Computed values

PBEsol gives Cd2(CN2)F2 (P2/m) a mean atomic volume of 14.2 Å3/atom.
r2SCAN gives Re2Os5B4 (R-3m) a D_calc of 18.04 g/cm³, a ΔE vs. competing phases of 41 meV per atom, a cohesive energy (E_coh) of 7.53 eV per atom and a Fermi-level density of states of 0.32 per eV per atom.
r2SCAN gives ScBe5 (No. 191) a mean atomic volume of 10.4 Å3/atom.
r2SCAN gives CaPb (No. 123) a magnetization M of 0.00 μB per atom.
HSE06 predicts that NdSmO3 (No. 73) (remark: 4f levels left out) has a calculated band gap of 5.13 eV.
r²SCAN+D4 predicts that H4P3O2Cl7 (No. 1) has a magnetization M of 0.00 μB per atom.
r2SCAN predicts that ZrIrSn (No. 216) has a formation energy per atom of -0.82 eV per atom.
r2SCAN gives LuMn6Ge6 (No. 191) a formation energy per atom of -0.29 eV per atom.
r2SCAN gives GdGa3 (P63/mmc) a mean atomic volume of 19.5 Å3/atom.
an optimally tuned hybrid with spin-orbit coupling predicts that Rb2MgHgF6 (Fm-3m) has a calculated band gap of 7.76 eV.
r²SCAN+U+rVV10 predicts that MnH2F4 (No. 43) has a formation energy per atom of -2.21 eV per atom.
r2SCAN predicts that WRe2Ni2Os (P21/m) has a D_calc of 17.76 g/cm³, a cohesive energy (E_coh) of 6.70 eV per atom and a Fermi-level density of states of 0.787 per eV per atom.
r2SCAN predicts that K2S2O7 (No. 44) has a mean atomic volume of 16.3 Å3/atom. Experiment gives K2S2O7 (C2/c) a volume of 14.95 Å³/atom (diffraction).
r²SCAN+U predicts that CaUMoO6 (P-1) has a D_calc of 6.72 g/cm³ and a ΔE vs. competing phases of 50 meV per atom.
r2SCAN predicts that PbGeO4 (No. 88) has a compression modulus of 155 GPa.
r2SCAN gives EuTa2O6 (No. 123) a calculated band gap of 0.00 eV.